compound	space group	system	theory	remark	average volume per atom [Å^3/atom]	expt.
Ag2 Be1 Ge1 S4	I-42m	-	r²SCAN	-	19.7	-
Cu3 Ir4	R3	-	optB86b-vdW	-	13.4	-
WMoSiN	Pmm2	-	PBEsol	-	12.6	-
marcasite iron ditelluride	-	-	LDA	-	19.7	volume = 21.44 Å³/atom (diffraction)
Cs2SrZnBr6	Fm-3m	-	HSE06	-	35.9	-
As5 Ga3 In3 Sb1	Pmm2	-	HSE06	-	26.6	-
Ba2TlSbO6	I4/m	-	rVV10	-	15.6	-
Al2 As2 Ga1 In1 Sb2	P2	-	r²SCANh	-	27.1	-
SrCd3O4	Pm-3m	-	optB86b-vdW	-	14.2	-
Ag1 Br3 Pb1	Pm	(001) plane strained biaxially by +1.2%	r²SCAN	-	37.2	-
silicon carbide	P-6m2	ε_[11-20] = +1%, uniaxial	r²SCAN+rVV10	-	14.1	unstrained SiC (R3m): volume = 10.33 Å³/atom (diffraction)
Ge7 Pb2 Si3	P3m1	-	HISS	-	24.2	-
HfMoSi	P-62m	-	PBEsol	-	16.1	-
Al1 Ni1 Sc2	P4/mmm	-	AM05	-	17.1	-
Cd1 Hg2 S5 Se1 Zn3	Cm	-	PET-MAD-S 1.6 (machine-learned potential)	-	23.0	-
Ga1 La2 Si3	Pmm2	-	PBEsol	-	21.3	-
Al1 In2 Pd9	Immm	(001) plane strained biaxially by +2.4%	HSE06	-	15.8	-
Cd1 O8 Sn3 Zn1	Cm	-	r²SCAN	-	13.0	-
Cu4 Se4 Ti1	I-42m	-	LDA	-	18.7	-
Al1 As1 Ga1 Sb1	P3m1	-	PBEsol	-	25.7	-
Al1 As3 Ga1 Sb1	C2221	-	PBEsol	-	24.5	-
calcium fluoride	Fm-3m	-	LDA	-	12.6	volume = 13.58 Å³/atom (diffraction)
anti-La2O3-type magnesium nitride	-	-	PET-MAD-S 1.6 (machine-learned potential)	-	11.4	-
HfZrSnSe6	P312	-	optB88-vdW	-	26.7	-
In1 Sc1 Se3 Zn1	Cmcm	(010) plane strained biaxially by -1%	r²SCAN+rVV10	-	23.8	-
Ge1 Ti1 V1	I4/mmm	-	r²SCAN	-	15.0	-
Re1 S3 Te1 V1	P3m1	-	r²SCAN+D3(BJ)	-	18.3	-
Gd2 In1 O1 Sc1	P4/mmm	-	PBEsol+U	not the ground state	20.5	-
RbPdO6Br	P312	-	PBEsol	-	15.3	-
Ni2 P2 Ta1	P-3m1	-	mBEEF	-	13.2	-
antiperovskite Sc3InN	-	-	r²SCAN	-	17.7	volume = 17.60 Å³/atom (diffraction)
In3AlAs2Sb2	P3m1	-	PBEsol	-	29.9	-